First-principles data

Calculations on BaSi2 (space group P6_3/mmc, No. 194) with r2SCAN yield a formation energy of -0.43 eV/atom. In the lab, BaSi2 (Pnma) shows a formation enthalpy of -140 kJ/mol (powder, Knudsen effusion vapour pressures). Calculations on TbAuSn (space group P6_3mc, No. 186) (compare: structure) with PBEsol against the same structure yield an energy in PBEsol above the lower structure in its try's report of 24 meV per atom.